DFT results

cristobalite-type BAsO4 in I-4, -2.4% biaxial strain in the (110) plane by RS-DDH → theoretical band-gap energy 8.20 eV
MoSSe in Cm, #8, +0.75% (100) biaxial strain by LDA → theoretical band-gap energy 0.80 eV [experimental value: MoSSe (Janus 1H monolayer, P3m1): optical gap = 1.75 eV (monolayer, 77 K, photoluminescence)]
InCu3 in P-6m2 by vdW-DF-C09 → theoretical band-gap energy 0.00 eV
HgZnSSe in P63mc, #186 by HSE06 → theoretical band-gap energy 1.20 eV
LaRhAsO in P4/nmm, #129 by PBEsol+DMFT → theoretical band-gap energy 0.00 eV
TaNb2Rh3 in P4/mmm, #123 by HISS → theoretical band-gap energy 0.00 eV
Cs2HOCl in P21/m, #11 by B1WC → theoretical band-gap energy 5.00 eV
AuAsS in Pnma by r2SCAN → theoretical band-gap energy 0.00 eV
Zr4AlN3 in Pm-3m, #221 by SCAN → theoretical band-gap energy 0.00 eV
orthorhombic SrZrO3 in Pnma, #62, +1% (001) biaxial strain by GW (G0W0@r2SCAN) → theoretical band-gap energy 5.44 eV
Sn2In2Te5 in P-3m1, #164 by rVV10 → theoretical band-gap energy 0.00 eV
Sn2Pb2S2TeSe in Pm, #6 by HSE06 → theoretical band-gap energy 1.00 eV
YZn3As3 in P63/mmc, #194 by HSE06 → theoretical band-gap energy 0.78 eV
Pd6GeSi2 in P-62m, #189 by WC → theoretical band-gap energy 0.00 eV
Y2Te3 in R-3c, #167 by MVS → theoretical band-gap energy 1.88 eV
In5As2P3 in R3m, #160 by B1WC → theoretical band-gap energy 0.78 eV [experimental value: In5As2P3 (alloy, F-43m): band gap = 0.93 eV (film, 4 K, photoluminescence)]
In2Al2As3Sb in R3m, #160 by SG4 → theoretical band-gap energy 0.00 eV
Cd2SiO4 in I-42m, #121 by HSE06 → theoretical band-gap energy 3.39 eV
Cs2RbIrCl6 in Fm-3m by r2SCAN → theoretical band-gap energy 2.40 eV
wurtzite InSb, [1-100], [0001] shear strain component = +1.8% by M06-2X → theoretical band-gap energy 2.77 eV [experimental value: unstrained InSb (zincblende, F-43m): band gap = 0.18 eV (298 K)]
Sc2LuAlO6 in R-3, #148 by PBEsol → theoretical band-gap energy 4.40 eV
Sn6SiO8 in F-43m, +1.12% shear strain between [110] and [001] by HSE06 → theoretical band-gap energy 2.35 eV
SiPb in Iba2, #45 by HSE12s → theoretical band-gap energy 0.00 eV
SnSi7 in I-42m by HSE06 → theoretical band-gap energy 1.02 eV
ScSbO4 in Cmmm, #65, under biaxial strain of -3% in the (010) plane, other dimensions fixed by LDA → theoretical band-gap energy 1.96 eV
LaN in P63/mmc, #194 by LDA (VWN) → theoretical band-gap energy 0.30 eV
Y5P in C2/m, #12 by PBEsol → theoretical band-gap energy 0.00 eV
VRh3 in Pm-3m, -1.2% uniaxial strain along [001] by SCAN → theoretical band-gap energy 0.00 eV
In4PAsSb2 in P3m1, #156 by HSEsol → theoretical band-gap energy 0.00 eV
Sr4Zr3PbO12 in Im-3m, #229, using the Ba4Zr3PbO12 cell parameters by GW (G0W0@HSE06) → theoretical band-gap energy 4.22 eV
In2Al3N5 in R3m, at 15 GPa by DSH+SOC → theoretical band-gap energy 2.75 eV
Na2HgGeSe4 in I-42m, #121 by HSE06 → theoretical band-gap energy 2.05 eV